First-principles data

We ran r²SCAN on W3N5 in C2 and found that its volume is 13.8 Å³/atom. We ran HSE on ZnGaAlAs2Se in Pmn21 and found that its volume is 23.0 Å³/atom. We ran r²SCAN on Mn4GeSe2 in C2/m and found that its volume is 23.3 Å³/atom. When LiPtSb in P63/mmc is calculated with r²SCAN, the volume is 17.7 Å³/atom. We ran r²SCAN on rock-salt ZrC in Fm-3m and found that its volume is 13.1 Å³/atom. In experiments on it, the volume is 12.98 Å³/atom (298 K, diffraction). We ran r²SCAN on AgAlO2 in I-42d and found that its volume is 12.7 Å³/atom. Experimentally, AgAlO2 (P63/mmc) has a volume of 11.09 Å³/atom (diffraction). When YAl(BO3)2 in R-3 is calculated with r2SCAN+U, the volume is 9.7 Å³/atom. When TiRu2P3 in Pnma (no spin) is calculated with r2SCAN+rVV10, the volume is 14.1 Å³/atom. We ran r2SCAN+U+rVV10 on CsMn4NCl6 in Pm and found that its volume is 24.5 Å³/atom. We ran r2SCAN+rVV10 on AgCuPtS2 in Cmc21 and found that its volume is 18.4 Å³/atom. We ran r2SCAN+U on Ni2TiO4 in Cmmm and found that its volume is 10.5 Å³/atom. We ran r2SCAN+U+rVV10 on CoSnO4 in P-1 and found that its volume is 10.3 Å³/atom. We ran r2SCAN+rVV10 on PtSnO3(CO3) in P1 and found that its volume is 11.3 Å³/atom. When CuGaP in P3m1 is calculated with r2SCAN+rVV10, the volume is 17.3 Å³/atom. When FeVO3 in C2 is calculated with r2SCAN+U, the volume is 10.2 Å³/atom. When MgZrSnO4 in Pnma is calculated with r2SCAN+rVV10, the volume is 12.5 Å³/atom. We ran r2SCAN+U on Cu2ZnNiO5 in C2/m and found that its volume is 10.0 Å³/atom. We ran r²SCAN on Zr4C3 in Pm-3m and found that its volume is 14.8 Å³/atom. When CrAgGe2 in P1 is calculated with r²SCAN, the volume is 18.7 Å³/atom. We ran r²SCAN on TiGe5 in I4/mcm and found that its volume is 18.6 Å³/atom. We ran r²SCAN on MgSc2S4 in C2/m and found that its volume is 19.3 Å³/atom. In experiments on MgSc2S4 (Fd-3m), the volume is 21.43 Å³/atom (diffraction). We ran r²SCAN on Mg3Ga2O6 in Pmma (no spin) and found that its volume is 9.9 Å³/atom. When Al2WN4 in R-3 is calculated with r²SCAN, the volume is 13.0 Å³/atom. When Ge3Sb4 in Pm is calculated with r2SCAN+rVV10, the volume is 27.8 Å³/atom. When Zr2PON in P63mc is calculated with r2SCAN+rVV10, the volume is 14.4 Å³/atom. We ran r²SCAN on Cs2MoO3(O2) in P1 and found that its volume is 21.3 Å³/atom. We ran r²SCAN on Sr2Ag2O3 in Pmmn and found that its volume is 16.1 Å³/atom. We ran r²SCAN on TiPd3Si3 in C2/c and found that its volume is 14.6 Å³/atom. We ran r²SCAN on Sr3PtTe4 in Pmma and found that its volume is 35.0 Å³/atom. We ran r2SCAN+U on CoFe2In3AlO10 in R3m and found that its volume is 11.6 Å³/atom. We ran r²SCAN on Y6CrGe in Pmmn and found that its volume is 29.2 Å³/atom. We ran r2SCAN+U on MnO2 in I4/m and found that its volume is 11.3 Å³/atom. When it is measured, the volume is 11.43 Å³/atom (diffraction).